First-principles data

crystal; space group; case; theory; remark; result; expt.
PdNi3Ge4 (palladium nickel germanide); Pm, #6; uniaxial strain ε = +3% along [010]; PBE; -; "longest distance from Ni to its first shell of neighbours 2.903 Å; mean transverse strain -1.139 %"; -
InScSTe2; -; 2D sheet, under an in-plane biaxial strain of -2%; PET-OMat-S (machine-learned potential); without LO-TO splitting; highest zone-center phonon 283 cm⁻¹; -
zinc blende magnesium selenide; F-43m, #216; -; r²SCAN; -; volume 26.2 Å³ per atom; -
LuOs3B2 (lutetium osmium boride); P6/mmm, #191; -; r²SCAN; -; density of states within about 0.2 eV of the Fermi level 0.497 states/eV per atom; -
ZnIn2GeO6; P-6m2; -; MACE-MPA-0 (machine-learned potential); -; "shear modulus (Hill average) 40.01 GPa; Young's modulus (Hill average) 107.4 GPa; elastic constant C11 213.4 GPa; elastic constant C12 140.6 GPa; elastic constant C13 91.96 GPa; elastic constant C33 96.55 GPa"; -
CaCdAsI; Pmm2, #25; -; HSE06@PBE; -; calculated band gap 1.67 eV; -
Sc2Pt3Si2; Pbam; +2.25% biaxial strain in the (010) plane; PW91; -; density of states within about 0.4 eV of the Fermi level 0.281 states/eV per atom; -
CsCu2Cl3; Cmcm; -0.8% biaxial strain in the (001) plane; r²SCAN; -; volume 26.0 Å³ per atom; unstrained CsCu2Cl3 (Cmcm): volume 26.35 Å³/atom (diffraction)
SnPt4Se10 (tin platinum selenide); -; 2D sheet, under an in-plane biaxial strain of +3%; PBE; -; ionization energy 5.61 eV; -
Ba2RuPbO6 (barium ruthenium lead oxide); P4/mmm, #123; uniaxial strain ε = +2.4% along [100]; PBEsol; -; volume 14.8 Å³ per atom; -
Cs2Tl2BrCl5; I4mm, #107; -; PBEsol; -; formation energy -1.34 eV per atom; -
B3N2P; Imm2, #44; sheared by +3% between the [001] and [100] axes; GFN1-xTB (tight binding); without LO-TO splitting; highest zone-center phonon 983 cm⁻¹; -
LaTiO2S; P4/mmm, #123; -; r²SCAN+rVV10; -; density of states within about 0.2 eV of the Fermi level 0.370 states/eV per atom; -
CoTiF6; Fm-3m; -; r²SCAN; "not the ground state; doubtful: the run may have ended in a false, metastable or unconverged electronic or spin state"; density of states within about 0.2 eV of the Fermi level 0.843 states/eV per atom; -
SrPbTi2O6 (strontium lead titanium oxide); Pmm2, #25; -; SevenNet-l3i5 (machine-learned potential); -; lowest optical phonon at the zone centre (negative if imaginary) 66.90 cm⁻¹; -
Mg6SeTe5; Cmmm, #65; ε_biax = +1.6% in the (001) plane; PBEsol; without LO-TO splitting; highest zone-center phonon 211 cm⁻¹; -